Within HSE06, Li4Ta3NbO12 in R3 is found to have a mean atomic volume of 11 Å³/atom.
weberite Sr2Sb2O7 was studied in HSE06, where its mean atomic volume equals 14 Å³/atom.
Within r²SCAN, rhombohedral Er2NiS in R-3m is found to have a mean atomic volume of 21 Å³/atom.
B20 FeSi was studied in GGA-PBEsol, where its mean atomic volume equals 11 Å³/atom.
Within r²SCAN, orthorhombic CaV2O5 in Pmmn is found to have a mean atomic volume of 12 Å³/atom.
Within r²SCAN, Al2Ge2O7 in C2/c is found to have a mean atomic volume of 11 Å³/atom. In experiments on it, the volume is 11.39 Å³/atom (diffraction).
Within HSE06, rhombohedral Li8CeO6 in R-3 is found to have a mean atomic volume of 10 Å³/atom.
Nb3Mo3Al2 in Pmm2 was studied in r²SCAN, where its mean atomic volume equals 16 Å³/atom.